{"compound": "orthorhombic PbCu2Er2", "space_group": "Cmmm, #65", "method": "r2SCAN, for the best-conducting or the mean polarisation", "energy of the lowest-lying plasmon mode for the most conducting or the mean polarization [eV]": 13.55}
{"compound": "orthorhombic Rh2Mo", "space_group": "Pnma, #62", "system": "(100) slab", "method": "DFT (r2SCAN)", "WF [eV]": 4.69}
{"compound": "tetragonal Ag2Y3", "space_group": "P4/mbm, #127", "system": "NM calculation", "method": "r2SCAN+rVV10", "heat of formation [eV per atom]": -0.20}
{"compound": "MgO", "space_group": "Fm-3m", "system": "element: Mg", "method": "a learned potential, harmonic, on a structure that the potential relaxed and DFT didn't", "lowest Γ-point optical phonon frequency from a machine-learned potential (negative if imaginary) [cm^-1]": 416, "highest Γ-point phonon frequency without LO-TO splitting (machine-learning potential) [cm^-1]": 416, "lowest vibrational wavenumber among modes that double the unit cell (machine-learned force field, negative when imaginary) [cm^-1]": 286, "frequency of the most unstable phonon mode with a machine-learned interatomic potential (negative, or 0 if all modes are stable) [cm^-1]": 0, "highest phonon frequency from a machine-learned interatomic potential [cm^-1]": 751, "⟨ωph⟩ (ML potential) [cm^-1]": 412.1, "measured": "highest zone-centre phonon = 396 cm⁻¹ (rocksalt, single crystal, 300 K, infrared spectroscopic ellipsometry)"}
{"compound": "triclinic Al4SiO8", "space_group": "P-1, #2", "method": "DFT (r2SCAN)", "net spin moment [μB per atom]": 0.00}
{"compound": "chalcopyrite zinc silicon diarsenide", "system": "temperature: 600", "method": "DFT (r2SCAN)", "phonon thermal conductivity κph in the direction where it is highest, from the Boltzmann equation with r2SCAN at 600 K [W m⁻¹ K⁻¹]": 10.12, "direction-averaged phonon thermal conductivity of the isotopically pure crystal at 600 K from the Boltzmann transport equation with r2SCAN [W m⁻¹ K⁻¹]": 10.00, "4ph scattering rate Γ_4ph normalised by the total rate for heat-carrying modes at 600 K (BTE with r2SCAN force constants) [%]": 17.5, "Λ at κ_cum/κL = 0.5 (r2SCAN phonon BTE, 600 K) [nm]": 109.2, "lattice thermal conductivity κa at 600 K from r2SCAN BTE calculations [W m⁻¹ K⁻¹]": 10.12, "κL along b at 600 K (r2SCAN, phonon BTE) [W m⁻¹ K⁻¹]": 10.12}
{"compound": "HgSb2", "space_group": "P-3m1", "system": "(01-11) surface", "method": "r2SCAN+rVV10", "remark": "perhaps lowered by a distortion", "γ_surf [J/m2]": 0.43}
{"compound": "tetragonal Cd5OS4", "space_group": "I-4, #82", "method": "r2SCAN+rVV10", "lowest zone-centre optical mode frequency [cm^-1]": 52, "highest phonon frequency at Γ with the non-analytical term correction [cm^-1]": 432, "average frequency ω_avg of the polar lattice vibrations [cm^-1]": 248}
{"compound": "hexagonal Nb2Zr3Si3", "space_group": "P63/mcm, #193", "method": "DFT (r2SCAN)", "heat of formation [eV per atom]": -0.86}
{"compound": "Hf2NbC3", "space_group": "P-3m1", "method": "the bands' velocities (r2SCAN, with PBEsol's spin-orbit correction)", "ħω_p (r2SCAN, incl. any SOC correction) [eV]": 4.78}
{"compound": "cubic AuCa3N", "space_group": "Pm-3m, #221", "method": "DFT (r2SCAN)", "atomic volume [Å^3/atom]": 22.2, "measured": "volume = 22.42 Å³/atom (diffraction)"}
{"compound": "triclinic InI7", "space_group": "P-1, #2", "method": "r2SCAN, of the electrons alone, at long wavelengths", "birefringence": 1.274, "optical index n": 2.574}
{"compound": "GeSi7", "space_group": "P-43m", "method": "strained cells' levels (r2SCAN, without spin-orbit coupling)", "deformation potential constant E1 for electrons [eV]": 2.9}
{"compound": "orthorhombic copper(I) dicyanamide", "space_group": "Cmcm, #63", "method": "r2SCAN with independent particles and HSE06's gap", "Abbe number (νd)": 15.5, "polarization anisotropy of the absorption onset [eV]": 0.04, "high-frequency dielectric constant ε∞ in the independent-particle approximation": 4.07, "photovoltaic efficiency limit for an absorber thickness of 500 nm [%]": 0.2, "α(589 nm) [per μm]": 0.00}
{"compound": "monoclinic In3RbS5", "space_group": "P2/m, #10", "method": "hybrid DFT (HSE06)", "atomic volume [Å^3/atom]": 25.2}
{"compound": "orthorhombic MgCs2S2", "space_group": "Ibam, #72", "method": "hybrid DFT (HSE06)", "theoretical band gap Eg [eV]": 3.72}
{"compound": "triclinic Bi10Ca2O17", "space_group": "P1, #1", "method": "r2SCAN+rVV10", "net spin moment [μB per atom]": 0.00}
{"compound": "orthorhombic CrPrCaO4", "space_group": "Cmc21, #36", "method": "r2SCAN+U, with HSE06's ε∞", "highest phonon frequency at Γ with the non-analytical term correction [cm^-1]": 808}
{"compound": "orthorhombic Al2Ba3Sb4", "space_group": "Pnma, #62", "method": "HSEsol", "net spin moment [μB per atom]": 0.00}
{"compound": "Zn2TaN3", "space_group": "Cmc21", "method": "AMSET without the carriers' screening of phonons (r2SCAN's bands fitted to HSE06's, with spin-orbit coupling)", "fraction of electron scattering due to polar phonons in the pure crystal at 900 K [%]": 98, "ratio of the maximum n-type power factor along the best axis to the worst-axis power factor at the same carrier concentration (AMSET, 900 K)": 9.9, "maximum n-type power factor along the best axis at 900 K (AMSET) [μW/(cm K²)]": 18.8, "AMSET n-type conductivity at 900 K for n = 10¹⁹ cm⁻³ [S/cm]": 9, "electron mobility at n = 10¹⁹ cm⁻³ and 900 K (AMSET) [cm² V⁻¹ s⁻¹]": 6}
{"compound": "tetragonal Ni6MnAs", "space_group": "P4/mmm, #123", "method": "DFT (r2SCAN)", "crystallographic density Dx [g/cm³]": 8.92, "formation energy ΔEcp relative to the most competing phases [meV/atom]": 32, "cohesive energy of the solid [eV per atom]": 4.42, "density of states at the Fermi energy [per eV per atom]": 0.55}
{"compound": "monoclinic Sc5Sb4S", "space_group": "C2/m, #12", "method": "DFT (r2SCAN)", "atomic volume [Å^3/atom]": 23.8}
{"compound": "Sc3HfN4", "space_group": "Pm-3m", "method": "DFT (r2SCAN)", "K0 [GPa]": 234}
{"compound": "rhombohedral Ni8MnMg3", "space_group": "R3m, #160", "method": "DFT (r2SCAN)", "theoretical band gap Eg [eV]": 0.00}